Simulation summary

We ran PBEsol on lanthanum hexaboride (#221) and found that its volume is 10.1 Å³ per atom. Measurements on it find a volume of 10.26 Å³/atom (diffraction).
When Ag3SbO3 (#161) is calculated with PBEsol, the hole mass (harmonic mean over directions) is 1.151 m_e.